Within HSE06@PBE, CdO2Sn (P4mm) is found to have a computed smallest direct gap of 1.468 eV.

A free-standing 2D crystal of CrGeTe3 (biaxial strain ε∥ = +1.2%) was studied in DFT-PBE, where its highest spin moment of any atom equals 2.989 Bohr magnetons.

Within PET-MAD-S 1.6 (machine-learned potential), I3InTl2 (Cmmm) (remark: without LO-TO splitting) is found to have a highest-frequency Γ mode without LO–TO splitting of 66 cm^-1.

SnGeSeTe (R3m) (+3% uniaxial strain along [0001]) was studied in DFT-PBE, where its lowest q = 0 optical phonon frequency ν_opt (minus sign if imaginary) equals 51.90 cm^-1.

TaTi (Cmmm) was studied in DFT-PBEsol, where its DOS at EF equals 1.735 states/eV per atom, its avg. Fermi velocity vF equals 3.692 10⁵ m/s and its E − E(P3m1) equals -100.8 meV/atom.

Within MACE-MPA-0 (machine-learned potential), ClY (R-3m) (remark: doubtful: it includes the strain energy of another functional's geometry) is found to have a formation energy from the elements of -1.60 eV/atom.

Within DFT-PBE, InN6Sc2Y3 (P3m1) (+0.5% (0001) biaxial strain) is found to have an electron effective mass of 0.32 m_0.

orthorhombic SbZn (+2% axial strain in the [100] direction) was studied in DFT-PBEsol (remark: without LO-TO splitting), where its highest-frequency Γ mode without LO–TO splitting equals 202 cm^-1. Measurements on unstrained SbZn (orthorhombic, Pbca) find a highest zone-centre phonon of 195 cm⁻¹ (single crystal, infrared reflectivity).

Cd2SeTe (P3m1) was studied in PBE+D3, where its V/N equals 31.6 Å³ per atom.

Within r2SCAN+D3(BJ)-ATM, AgOTeY (P3m1) is found to have a formation energy from the elements of -1.51 eV/atom.

CdPbS2 (P3m1) was studied in WC, where its computed energy gap equals 1.04 eV.

Within PW91, hexagonal La2O3 is found to have a lowest q = 0 optical phonon frequency ν_opt (minus sign if imaginary) of 98.82 cm^-1.

Within DFT-PBE, InGaNAs (R3m) is found to have a DOS at EF of 0.122 states/eV per atom.

Within DFT (LDA), C6Cs2LiMnN6 (Fm-3m) (remark: doubtful) is found to have a DOS near EF (about ±0.4 eV) of 0.233 states/eV per atom and a degree of spin polarisation around EF of -99.94 %.

Within HSE06+D3(BJ), NaLiI6O16 (P-4) (at 2.5 GPa) is found to have a computed smallest direct gap of 4.098 eV.

W2TiVO8 (Pmmm) (+3.6% shear strain between [010] and [001]) was studied in PET-OMat-S (machine-learned potential) (remark: doubtful: it relaxed to a cell whose proportions differ from the given one's by over 8%), where its strain energy per atom equals 1.984 meV/atom and its shear stress equals 1.524 GPa.